Simulation summary

We ran r2SCAN meta-GGA on Ta₃W₂Si₃B in P6₃/mcm and found that its volume is 14.0 Å³/atom.

We ran rev-vdW-DF2 on LiAgBr₄ (lithium silver bromide) in C2/c and found that its volume is 26.2 Å³/atom.

When Cu₃Zn₂Ga₃S₈ (copper zinc gallium sulfide) in P222 is calculated with r2SCAN meta-GGA, the volume is 18.8 Å³/atom.

We ran r2SCAN+U on Rb₂MnPdF₆ (rubidium manganese palladium fluoride) in Fm3̄m and found that its volume is 15.8 Å³/atom.

When Pb3FeO4(OH) in P63 is calculated with r2SCAN+U, the volume is 14.7 Å³/atom.

We ran r2SCAN meta-GGA on U₃Si₂C in P4/mbm and found that its volume is 19.9 Å³/atom.

We ran r2SCAN meta-GGA on pyrochlore Lu₂Sn₂O₇ and found that its volume is 12.4 Å³/atom.

When Ti₂O (titanium oxide) in I4₁/amd is calculated with r2SCAN meta-GGA, the volume is 12.2 Å³/atom.

When KLiTe in P4/nmm is calculated with r2SCAN+rVV10, the volume is 29.4 Å³/atom. Measurements on KLiTe (P4/nmm) find a volume of 30.12 Å³/atom (diffraction).

When MgGa₂S₄ (magnesium gallium sulfide) in I4̄ is calculated with r2SCAN meta-GGA, the volume is 22.2 Å³/atom. Measurements on MgGa2S4 (C2/c) find a volume of 20.81 Å³/atom (diffraction).

We ran r2SCAN meta-GGA on Li₂CuPO₄ in Pmn2₁ and found that its volume is 10.1 Å³/atom.

When ordered HfSe₁.₅S₀.₅ in P3̄m1 is calculated with r2SCAN+rVV10, the volume is 24.6 Å³/atom.

We ran r2SCAN meta-GGA on CoPd2AuSn4 in P2/m and found that its volume is 19.8 Å³/atom.

We ran r2SCAN meta-GGA on TmLuO₃ (thulium lutetium oxide) in R3̄ and found that its volume is 13.7 Å³/atom.

When intermetallic CaCo₂Ni₃ in P6/mmm is calculated with r2SCAN meta-GGA, the volume is 13.8 Å³/atom.

When LaIrP (lanthanum iridium phosphide) in I4₁md is calculated with r2SCAN meta-GGA, the volume is 20.6 Å³/atom.